Computed values

When a (010) slab of mercury zinc telluride (Hg$_{2}$ZnTe$_{3}$) in Imm2, no. 44 (film thickness 6.9 Å) is calculated with PBEsol, the theoretical bandgap energy is 1.01 eV.
When Al$_{3}$GaAs$_{2}$Sb$_{2}$ in Pmm2, no. 25 is calculated with PBE+D3(BJ), the theoretical bandgap energy is 0.57 eV.
We ran r²SCAN on a (110) slab of chalcopyrite lithium gallium selenide (film thickness 10.4 Å) and found that its theoretical bandgap energy is 2.83 eV. Measurements on bulk LiGaSe2 (I-42d) find a band gap of 3.4 eV (powder, optical band gap).
We ran HSE06@PBE on cadmium chloride in R$\bar{3}$m, no. 166 and found that its theoretical bandgap energy is 4.71 eV. Experiment gives it a band gap of 6.4 eV (single crystal, near-normal-incidence reflectance).